Computed values

| compound | symmetry | case | functional | result | experimental value |
|---|---|---|---|---|---|
| Cd4SeTe3 | #6 | -1.5% (001) biaxial strain, out-of-plane dimension fixed | TPSSh | calculated band gap 1.30 eV | - |
| cotunnite HfO2 | Pnma | +1.2% biaxial strain in the (001) plane | PET-MAD-S 1.6 (machine-learned potential) | volume 10.1 Å³ per atom | unstrained HfO2 (P21/c): volume 11.53 Å³/atom (diffraction) |